Computed values

We ran GGA-PBEsol on MnAlSn (I4mm) and found that its frequency of the lowest Γ-point optical mode (negative values denote imaginary frequencies) is 176.4 1/cm.
Experimentally, V2O5 (Pmmn) has a smallest direct gap of 2.3 eV (powder, diffuse reflectance). We ran HSE on shcherbinaite (V$_2$O$_5$) and found that its calculated direct gap E$_g$,dir is 3.747 eV.
We ran GGA-PBEsol on LaBiFeAlO6 (R3) (remark: not the ground state; doubtful) and found that its m$_h$* (harmonic average over directions) is 2.494 m_0.
When Ti$_5$Pd intermetallic (P4/mmm, no. 123) is calculated with HISS+SOC, the calculated E$_{gap}$ is 0.00 eV.
We ran DFT-LDA on AuCuHgSnS$_4$ (I$\bar{4}$, no. 82) and found that its formation energy is -0.31 eV/atom.
We ran HSE on magnesium cadmium zinc selenide (Mg$_2$CdZn$_3$Se$_6$) (P3m1, no. 156) (on the lattice of Mg2CdZn3S6) and found that its calculated E$_{gap}$ is 2.78 eV.
When ordered Sc$_{0.5}$In$_{0.5}$N (P2/m, no. 10) is calculated with GGA-PBEsol, the formation energy is -0.93 eV/atom.
When antiperovskite Ti$_3$InN (+2% biaxial strain in the (001) plane) is calculated with vdW-DF3-opt1, the V/N is 14.6 A^3/atom.
We ran PET-OMAD-S (machine-learned potential) on Ga$_2$Al$_2$P$_3$Bi (P3m1, no. 156) and found that its Hill-averaged shear modulus G$_H$ is 29.95 GPa, its polycrystalline Young's modulus (Hill) is 78.32 GPa, its elastic stiffness c11 is 107.5 GPa, its elastic stiffness c12 is 55.44 GPa, its elastic stiffness c13 is 37.55 GPa and its elastic stiffness c33 is 133.9 GPa.
When In2SSeTe (Cm, #8) is calculated with PET-OMat-S+D3(BJ) (machine-learned potential), the V/N is 30.0 A^3/atom.
When TaNb$_2$Mo$_3$ intermetallic (Amm2, no. 38) is calculated with GGA-PBEsol, the longitudinal wave velocity of the polycrystalline aggregate is 5.571 km s⁻¹, the aggregate shear-wave velocity V$_S$ is 2.730 km s⁻¹ and the θ$_D$ from the mean sound velocity is 359.8 K.
When Pb$_4$CdS$_3$Se$_2$ (I4mm, no. 107) is calculated with MS0, the calculated E$_{gap}$ is 0.33 eV.